Computed values

## paraelectric hexagonal yttrium manganite, no spin
PBEsol results
volume: 12 Å³ per atom
expt.: YMnO3 (P63cm): volume 12.37 Å³/atom (180 K, diffraction)

## zinc pyroarsenate (space group C2/m), -1% biaxial strain in the (010) plane
PET-OMat-S (machine-learned potential) results
energy relative to the unstrained cell: 1.076 meV/atom
mean in-plane stress, positive in tension: -1.411 GPa

## BaPbTi<sub>2</sub>O<sub>6</sub> (space group Amm2)
PBEsol results
remark: doubtful
hole mass (harmonic mean over directions): 1.211 m_e

## Sc2GaAlN4 (space group Cm), -3% biaxial strain in the (001) plane
CHGNet 0.3.0 (machine-learned potential) results
energy relative to the unstrained cell: 16.64 meV/atom
mean in-plane stress, positive in tension: -8.874 GPa